Calculated properties

| Crystal | Space group | Method | Remark | Result | experimental value |
|---|---|---|---|---|---|
| Cl2Co4O9Se3 | Pnma, orthorhombic | r2SCAN+U | - | hull distance 0.0 meV atom⁻¹; ρ 4.05 g/cm^3 | - |
| C12H12Cl4CuN2 | P-1, triclinic | HSE06 hybrid DFT | - | computed band gap 2.4 eV | - |
| Cu2CoCrO4 | P-3m1 | r2SCAN+U | - | bulk modulus divided by modulus of rigidity 2.65; longitudinal sound velocity 6.73 km/s; transverse elastic wave velocity vt 3.37 km/s; vm 3.78 km/s; characteristic Debye temperature Θ 517 K; minimum lattice thermal conductivity κ_min 1.6 W m-1 K-1 | - |
| TlCrP2O7 | P21/c | r2SCAN+U | - | separation of the two highest valence bands in the VBM spin channel 0.00 eV | - |
| Ba2O6RuZr | Fm-3m, cubic | r2SCAN meta-GGA | - | shear modulus μ 91.3 GPa; elastic modulus 233 GPa; Poisson's ratio 0.28; ρ 6.79 g/cm^3; K 173 GPa; elastic anisotropy (universal index) 0.12 | - |
| C2HfTa | P4/mmm, tetragonal | r2SCAN meta-GGA | - | bandgap calculated with spin–orbit coupling (SOC) 0.00 eV | - |
| Ba4In3Pd | Pmm2, orthorhombic | r2SCAN meta-GGA | - | K 23.7 GPa | - |
| Li2CmMo4PoO16 | P-4, tetragonal | r2SCAN meta-GGA | - | magnitude of the Cm spin magnetic moment with spin-orbit coupling 6.28 Bohr magnetons | - |
| CsKS3U | C2/c, monoclinic | HSE06 hybrid DFT | - | computed smallest direct gap 2.56 eV | - |
| AlN2Sc4Sn | P-6m2, hexagonal | r2SCAN meta-GGA | - | NN Sc–N separation 2.21 Å; NN Sc–Al separation 3.03 Å; NN Sc–Sn separation 3.08 Å | - |
| ZnTeF6 | R-3 | r2SCAN meta-GGA | - | electron eff. mass (ab plane) 1.2 m0; c-axis electron effective mass 0.82 m0 | - |
| FeHf2Si | Cmcm, orthorhombic | r2SCAN meta-GGA | - | magnitude of the spin contribution to the iron magnetic moment in the presence of SOC 1.42 Bohr magnetons; net spin moment with SOC 0.70 μB per formula unit | - |
| KO7P2Yb | P2_1/c, monoclinic | r2SCAN meta-GGA | - | absolute difference between majority- and minority-spin VBM energies 0.45 eV; fully spin-polarised energy range at the bottom of the conduction band 4.44 eV | - |
| orthorhombic MnO3Tb | - | HSE06 hybrid DFT | 4f levels left out | computed band gap 1.9 eV | smallest direct gap = 1.7 eV (single crystal, 295 K, ellipsometry) |
| CeP8Sr4Th3 | R-3m, rhombohedral | HSE06 hybrid DFT | - | computed band gap 0.9 eV | - |
| Si2Ta2W | P4/mbm, tetragonal | r2SCAN meta-GGA | - | elastic stiffness constant C11 436 GPa; elastic stiffness constant C12 154 GPa; elastic stiffness constant C13 171 GPa; elastic stiffness constant C33 322 GPa; elastic stiffness constant C44 166 GPa; elastic stiffness constant C66 140 GPa | - |